Simulation summary

Compound & Space group & Case & Theory & Remark & Result & experiment \\
\hline
Pd3Ti2 & Cmcm & point defect Ag_Pd (next to 4 Pd and 8 Ti), Ag doping level: 8.33% & GGA-PBEsol & - & mean density of states in a window of roughly ±0.4 eV centred on EF 0.901 states/eV per atom & - \\
NbTa & - & (100) surface slab, thickness ≈ 10 Å, indexed as {100} in the underlying cubic cell, Hf substituted for the outermost Nb & PBE+rVV10L & - & WF 3.78 eV & - \\
Al2CaPbSi & P3m1 & (11-20) surface plane, 4.3 Å slab & LDA & - & theoretical smallest direct gap 0.797 eV & - \\
ThMnSe3 & Cmcm & P substituting for Se (5-fold site), 16.7% P & HSE06 & not the ground state & net spin magnetization integrated over the cell 7 μB; maximum local spin moment 4.228 μB & - \\
Ge2Sn3 & C2/m & point defect As_Ge (site 1 of 2), 1/12 substitution & RPBE & - & mean density of states in a window of roughly ±0.4 eV centred on EF 0.211 states/eV per atom & - \\
O4SiSn & P-42_1m & neutral point defect Sn_Si, 24 atoms per supercell, pure elements as reference & SevenNet-l3i5 (machine-learned potential) & - & E_f 3.36 eV & - \\
AlAs2Ga4InP4 & Cm & point defect Se_P (next to 1 Al and 3 Ga), 1/12 substitution & MACE-MPA-0+D3(BJ) (machine-learned potential) & - & substitution energy E_sub -0.15 eV & - \\
TiO2(B) & C2/m & (001) surface, 12.7 Å film & SevenNet-0 (machine-learned potential) & - & E_surf 0.36 J/m2 & TiO2 (rutile, P42/mnm): mean surface energy 2.2 J/m² (surface enthalpy) \\
CGeSn2 & P6_3mc & (10-10) surface plane, 6.8 Å slab & GGA-PBE & - & mean density of states in a window of roughly ±0.2 eV centred on EF 0.363 states/eV per atom & - \\
GaN3Sc2 & P-3m1 & (10-10) surface plane, 5.5 Å slab & revTPSS & doubtful: it includes the strain energy of another functional's geometry & E_surf 2.20 J/m2 & - \\
chalcopyrite CuGaSe2 & I-42d & (110) surface plane, 9.9 Å slab & WC & - & ionization potential (IP) 5.21 eV & - \\
GeMg2O6Ti & R3 & point defect Bi_Ti, 1/4 substitution & PET-OMat-S (machine-learned potential) & - & substitution energy E_sub 7.31 eV & - \\
Ga2O4Zn & I4_1/amd & point defect Mn_Zn, 1/4 substitution & GGA-PBEsol & - & substitution energy E_sub 0.50 eV & - \\
HfNi2Si2 & I4/mmm & (100) surface plane, 7.4 Å slab & r²SCAN & doubtful: it includes the strain energy of another functional's geometry & E_surf 2.42 J/m2 & - \\
B2 HgLi & - & (110) surface plane, 6.9 Å slab & WC & doubtful & WF 3.80 eV & - \\
S3SeW2 & Cm & - & PET-OMAD-S+D3(BJ) (machine-learned potential) & - & average volume per atom 17.1 A^3/atom & - \\
cotunnite-type CaH2 & Pnma & (010) surface, 7.1 Å film & HSE06@PBE & - & electron affinity χ 0.84 eV & - \\
AsGaInN & R3m & - & PET-MAD-S 1.6 (machine-learned potential) & - & C44 34.63 GPa & - \\
AlBNP & P3m1 & - & mBJ & - & theoretical largest energy gap near the Fermi level 1.088 eV; theoretical HOMO-LUMO energy gap ΔEHL 1.088 eV & - \\
In2O7Si2 & C2/m & - & HSE06 & - & theoretical Eg 4.74 eV & - \\
AuPt & P-6m2 & - & WC & - & mean density of states in a window of roughly ±0.2 eV centred on EF 0.505 states/eV per atom; Fermi velocity averaged over the Fermi surface 7.254 10⁵ m/s & - \\
LaSbTe & P4/nmm & - & GGA-PBEsol & - & unit-cell edge length a 4.358 Å; lattice parameter c 9.446 Å; crystallographic density Dx 7.188 g/cm^3; average nearest-neighbor distance ⟨dNN⟩ 3.166 Å; shortest interatomic contact 3.082 Å & a = 4.399, c = 9.566 Å (single crystal, 273 K, single-crystal X-ray diffraction) \\
Se3Zr & P2_1/m & ultrathin sheet, 1L & LDA & - & theoretical smallest direct gap 0.503 eV & - \\
Al2GaN3 & P3m1 & point defect C_N (site 2 of 6), C doping level: 4.17% & GGA-PBEsol & - & theoretical largest energy gap near the Fermi level 2.551 eV; theoretical HOMO-LUMO energy gap ΔEHL 0.000 eV & Al2GaN3 (alloy, P63mc): band gap 4.87 eV (film, optical transmittance and reflectance) \\